revPBE+D3 gives the neodymium scandium oxide NdScO₃ (No. 62) a heat of formation of -3.48 eV per atom. As measured, Mg2Si (Fm-3m) has a C44 of 46 GPa. BLYP gives Mg2Si (Fm-3m) a C33 of 111 GPa, a C44 of 42.4 GPa and a C66 of 42.4 GPa. HSE06+D3 predicts that BaSn5 (P6/mmm) has a heat of formation of -0.40 eV per atom. rev-vdW-DF2 gives CoPS₃ (No. 12) a compressional wave velocity vp of 4.27 km s⁻¹, a transverse elastic wave velocity of 2.20 km s⁻¹ and a Debye temperature of 243 K. In experiments on W2ZrO8 (P213), the volume is 17.44 Å³/atom (diffraction). vdW-DF2 predicts that α-W₂ZrO₈ has a mean atomic volume of 18.8 Å³/atom. In experiments on CsYZnSe3 (Cmcm), the band gap is 2.41 eV ((010) face, optical). G0W0@r2SCAN gives the cesium yttrium zinc selenide CsYZnSe₃ (No. 63) (structure relaxed with r2SCAN+rVV10) a calculated minimum direct energy gap of 3.85 eV. HSEsol gives Ni₂YB₂C (No. 139) a mean atomic volume of 10.4 Å³/atom. When MnSiO3 (P21/c) is measured, the volume is 11.39 Å³/atom (diffraction). vdW-DF2 predicts that MnSiO3 (P21/c) has a mean atomic volume of 12.5 Å³/atom. vdW-DF3-opt2 predicts that Ta₂Rb₃AsS₁₁ (No. 9) has a heat of formation of -0.91 eV per atom. When BiBa6B3S12 (P21/c) is measured, the volume is 25.68 Å³/atom (293 K, diffraction). r2SCAN+D3 predicts that BiBa₆B₃S₁₂ (No. 14) has a mean atomic volume of 25.4 Å³/atom. G0W0@r2SCAN predicts that the thallium niobium sulfide Tl₄Nb₂S₁₁ (No. 2) (structure relaxed with r2SCAN+rVV10) has a calculated band gap of 2.08 eV. When PtSe2 (1T, P-3m1) is measured, the band gap is 0.62 eV (film, bilayer, scanning tunneling spectroscopy). HSE gives the platinum selenide PtSe₂ (No. 164) (remark: it relaxed far from the starting structure) a calculated band gap of 1.51 eV. Experimentally, FeSe2 (Pnnm) has a volume of 16.58 Å³/atom (diffraction). rVV10 predicts that ferroselite (FeSe₂) has a mean atomic volume of 17.4 Å³/atom. As measured, Mg3(PO4)2 (P21/c) has a volume of 12.24 Å³/atom (296 K, diffraction). PBE+D3 predicts that farringtonite Mg3(PO4)2 (P21/c) has a mean atomic volume of 12.3 Å³/atom. Experiment gives KV2O4(IO3)3 (Ima2) a volume of 15.30 Å³/atom (293 K, diffraction). vdW-DF3-opt2 gives KV2O4(IO3)3 (Ima2) a mean atomic volume of 14.6 Å³/atom. As measured, KInSe2 (C2/c) has an optical gap of 2.71 eV (at an unstated temperature, from a Tauc plot of absorption, on a film). MS2 gives KInSe2 (C2/c) a calculated minimum direct energy gap of 1.95 eV.